First-principles data

With r²SCAN, we obtain for Zn₂LaSi₂N [#123] (remark: doubtful: it includes the strain energy of another functional's geometry) an E_f of -0.2 eV/atom.

With r²SCAN-L, we obtain for Mn₂B₂Ga [#65] a near-Fermi-level density of states (DOS, window half-width ≈ 0.2 eV) of 0.469 states/eV per atom, a spin polarization ratio near the Fermi energy of 40.49 % and a maximum atom-resolved spin moment of 0.478 Bohr magnetons.

With rVV10, we obtain for C₁₃H₁₀N₄O₅ [#5] (biaxial ε∥ = +3%, (010) plane) (remark: doubtful) a conduction-band effective mass of 4.08 m_0.

Calculations on Fe₂PdTe₄ [#12] (+−+− spin arrangement) with PBEsol yield an average nearest-neighbor distance of 2.576 Å.

Calculations on AlPtCoTi [#51] (+0.75% [010] uniaxial strain) with r²SCAN yield a mean atomic volume of 14 Å^3/atom.

With r²SCAN, we obtain for Sc6GaSi [P-6m2] a reflectance R at λ = 589 nm of 57.45 %, an index of refraction at 589 nm of 2.467, an absorption index k at 589 nm of 3.343, an index of refraction at 193 nm of 1.363 and an absorption index k at 193 nm of 2.390.

Calculations on cubic TiBaO₃ [#221] (biaxial ε∥ = -1.6%, (001) plane) with LDA yield a conduction-band effective mass of 0.56 m_0. When unstrained TiBaO3 (P4mm) is measured, the electron mass is 6.5 m_e.

With HSE06, we obtain for Zr₂Cu₄Te₅S [#8] (biaxial ε∥ = +3%, (001) plane) an a-axis length of 20.66 Å, a unit-cell parameter b of 4.178 Å, a cell parameter along the c axis of 7.175 Å, a mass density of 6.007 g/cm^3, an average nearest-neighbor distance of 2.563 Å and a d_min(S–first shell) of 2.286 Å.

With r²SCAN, we obtain for Pt₃Se₂ [#155] a mean atomic volume of 19 Å^3/atom.

With MS0, we obtain for NiHfSr₂O₆ [#123] (biaxial ε∥ = -2.25%, (110) plane) a net magnetic moment μ of 0.0 μ_B/atom.

Calculations on TaP [#63] with PBEsol yield a near-Fermi-level density of states (DOS, window half-width ≈ 0.2 eV) of 0.476 states/eV per atom and a Fermi velocity averaged over the Fermi surface of 4.683 10⁵ m/s.

Calculations on ordered Mg₀.₅Cd₀.₅O [#123] with r²SCAN yield an elastic constant C33 of 249.2 GPa, an elastic constant C44 of 79.77 GPa, a Hill-averaged Poisson ratio of 0.290, a longitudinal acoustic velocity (polycrystalline average) of 6.534 km/s, a polycrystalline transverse sound velocity of 3.551 km/s and a θD^el of 520.6 K.

Calculations on cubic perovskite RuCaO₃ with SCAN+rVV10 yield a mean atomic volume of 12 Å^3/atom. Measurements on RuCaO3 (Pnma) find a volume of 11.29 Å³/atom (diffraction).

With MACE-MPA-0 (machine-learned potential), we obtain for CuAgLi₅ [#44] a mean atomic volume of 16 Å^3/atom.

With rSCAN, we obtain for CH3Cl3Sn [Pnma] (at 2 GPa) a calculated VBM–CBM gap of 4.3 eV.

With PBEsol, we obtain for CuMnSc₂Si₄ [#38] a net magnetic moment μ of 0.2 μ_B/atom.

With r²SCAN, we obtain for Mg8Cu5AuGe2 [C2/m] a mean atomic volume of 16 Å^3/atom.

With MACE-MPA-0 (machine-learned potential), we obtain for Al₄BaS₇ [#15] a mean atomic volume of 26 Å^3/atom. As measured, Al4BaS7 (Pmn21) has a volume of 22.61 Å³/atom (293 K, diffraction).

Calculations on HfFePd6 [P4/mmm] (-0.8% biaxial strain in the (001) plane) with HSE06 yield a net magnetic moment μ of 0.6 μ_B/atom.

With PET-OMat-S (machine-learned potential), we obtain for AgNi2Sn4 [R-3m] a mean atomic volume of 21 Å^3/atom.

Calculations on NbHf₂TiO₈ [#8] (-1.2% [001] uniaxial strain) with PBEsol yield a mean atomic volume of 13 Å^3/atom.

Calculations on Ti2FeIr2PdAl2 [P-4m2] with WC yield a net magnetic moment μ of 0.1 μ_B/atom.

With SevenNet-0 (machine-learned potential), we obtain for CaSiOSe₂ [#19] (remark: without LO-TO splitting) a maximum zone-center phonon frequency (no LO-TO splitting) of 866 cm^-1.

Calculations on CeP5 [P21/m] with PET-OMat-S (machine-learned potential) yield an E_f of -0.5 eV/atom.